bcc W (biaxial ε$_{∥}$ = +2%, (111) plane) was studied in GFN1-xTB (tight binding), where its average volume per atom equals 17.6 Å³/atom. When unstrained W (Im-3m) is measured, the volume is 15.85 Å³/atom (298 K, diffraction).
Within DFT-PBEsol, trigonal Ti$_{2}$NbC$_{3}$ (P$\bar{3}$m1, no. 164) is found to have a ρ$_{ph}$(300 K) in the ab plane of 19.60 μΩ·cm, a c-axis electron-phonon resistivity at 300 K of 15.76 μΩ·cm, an electron-phonon coupling constant λ of 0.471 and an average distance an electron travels between collisions at 300 K of 7.296 nm.
Within DFT-PBEsol, cubic Cu$_{2}$O (Pn$\bar{3}$m, no. 224) (biaxial ε$_{∥}$ = -0.5%, (001) plane) (remark: without LO-TO splitting) is found to have a highest Γ-point phonon frequency of 659 cm⁻¹. Measurements on unstrained Cu2O (Pn-3m) find a highest zone-centre phonon of 79 meV (Γ4- (Γ15-) mode).
Ru2Al3 (I4/mmm) was studied in DFT-PBE, where its average volume per atom equals 13.8 Å³/atom.
15R-SiC was studied in PBE+D3(BJ) (remark: doubtful: it includes the strain energy of another functional's geometry), where its heat of formation equals -0.37 eV/atom. As measured, it has a formation enthalpy of -65.6 kJ/mol (15R, 298 K).
Within DFT-PBEsol, tetragonal AgCuPt$_{2}$ (P4/mmm, no. 123) is found to have a DOS near E$_{F}$ (about ±0.2 eV) of 0.864 states/eV per atom, a ⟨v$_{F}$⟩ of 3.985 10⁵ m/s, a Hill shear modulus of 53.15 GPa, a Hill Young's modulus E$_{H}$ of 146.8 GPa, a C$_{11}$ of 257.6 GPa and a C$_{12}$ of 203.2 GPa.
rock-salt KH was studied in HSE06@PBE, where its theoretical E$_{gap}$ equals 4.49 eV.
rock-salt BaTe was studied in SCAN, where its theoretical minimum direct band gap equals 2.336 eV.
trigonal Bi$_{2}$Mg$_{2}$Ca (P$\bar{3}$m1, no. 164) was studied in DFT-r2SCAN (remark: doubtful), where its electron band mass equals 0.30 m0.
rock-salt InTe (P = 6 GPa) was studied in DFT-r2SCAN, where its DOS near E$_{F}$ (about ±0.2 eV) equals 0.413 states/eV per atom, its ⟨v$_{F}$⟩ equals 10.79 10⁵ m/s, its Drude plasma energy ħω_p averaged over directions equals 7.265 eV and its direction-averaged ρλ equals 11.30 10⁻¹⁶ Ω m².
Within DFT-PBEsol, cubic MoTi (Pm$\bar{3}$m, no. 221) (fixed TiRu cell) is found to have a mean nearest-neighbor separation of 2.638 angstrom and a mean bond length between the Mo site and its 8 nearest neighbours of 2.638 angstrom.
Within DFT-PBEsol, nickeline (NiAs) (P6$_{3}$/mmc, no. 194) is found to have a DOS near E$_{F}$ (about ±0.2 eV) of 0.567 states/eV per atom, a Drude plasma energy ħω_p averaged over directions of 6.496 eV, an in-plane Drude plasma frequency of 6.446 eV, a Drude ħω_p (c-axis component) of 6.595 eV, a direction-averaged ρλ of 8.163 10⁻¹⁶ Ω m² and an in-plane ρ$_{0}$ × λ (⊥ c) of 8.408 10⁻¹⁶ Ω m².
Within DFT-PBE, theta-TaN (P-6m2) is found to have a DOS near E$_{F}$ (about ±0.2 eV) of 0.035 states/eV per atom, a Hill shear modulus of 240.0 GPa, a Hill Young's modulus E$_{H}$ of 582.7 GPa, a C$_{11}$ of 634.4 GPa, a C$_{12}$ of 203.1 GPa and a C$_{13}$ of 145.2 GPa. As measured, TaN (hexagonal) has a Young's modulus of 590 GPa.
tetragonal CdTi (P4/nmm, no. 129) (+3% (001) biaxial strain, out-of-plane dimension fixed) was studied in DFT-r2SCAN, where its in-plane ρ$_{0}$ × λ (⊥ c) equals 15.07 10⁻¹⁶ Ω m², its out-of-plane (c-axis) ρλ product equals 18.68 10⁻¹⁶ Ω m² and its average in-plane stress (tensile positive) equals 5.618 GPa.
Within DFT-r2SCAN, hexagonal AlSrSi (P$\bar{6}$m2, no. 187) is found to have an in-plane ρ$_{0}$ × λ (⊥ c) of 17.14 10⁻¹⁶ Ω m² and an out-of-plane (c-axis) ρλ product of 28.51 10⁻¹⁶ Ω m².
hexagonal CuCaN (P6$_{3}$/mmc, no. 194) was studied in DFT (LDA), where its average volume per atom equals 12.6 Å³/atom.
tetragonal NbAlHf$_{2}$N$_{4}$ (I$\bar{4}$m2, no. 119) was studied in DFT-PBEsol, where its average volume per atom equals 10.6 Å³/atom.
Within CHGNet 0.3.0 (machine-learned potential), A15 IrMo$_{3}$ (remark: without LO-TO splitting) is found to have a highest Γ-point phonon frequency of 171 cm⁻¹.
L10 CuAu (P4/mmm, no. 123) was studied in PET-OMAD-S (machine-learned potential), where its Hill shear modulus equals 40.67 GPa, its Hill Young's modulus E$_{H}$ equals 112.2 GPa, its C$_{11}$ equals 201.8 GPa, its C$_{12}$ equals 131.8 GPa, its C$_{13}$ equals 140.9 GPa and its C$_{33}$ equals 167.2 GPa. When CuAu (fcc, Fm-3m) is measured, the Young's modulus is 102.97 GPa (polycrystal).
NaNbO2 (P63/mmc) was studied in PBE0@PBE, where its theoretical minimum direct band gap equals 3.201 eV.
osbornite (TiN) (uniaxial [111] strain of +1.6%) was studied in DFT-r2SCAN, where its ρ$_{ph}$(300 K) in the ab plane equals 17.47 μΩ·cm, its c-axis electron-phonon resistivity at 300 K equals 18.22 μΩ·cm, its electron-phonon coupling constant λ equals 0.780 and its average distance an electron travels between collisions at 300 K equals 3.552 nm. Experimentally, unstrained TiN (face-centred cubic, Fm-3m) has a resistivity of 25 μΩ cm (298 K). Experimentally, unstrained TiN (rock-salt, Fm-3m) has a resistivity of 25 μΩ cm.
Within r2SCAN+D3(BJ), 2H-SnS$_{2}$ is found to have an electron band mass of 0.43 m0.
cubic TaC (P = 15 GPa) was studied in DFT-r2SCAN, where its intrinsic resistivity at 300 K equals 15.3 μΩ·cm. Experimentally, TaC (NaCl type, Fm-3m) at ambient pressure has a resistivity of 30 μΩ cm.
tetragonal PbSnTe$_{2}$ (P4/mmm, no. 123) was studied in WC, where its E$_{mix}$ (ref. PbTe and SnTe, both Fm$\bar{3}$m) equals 5.895 meV atom⁻¹.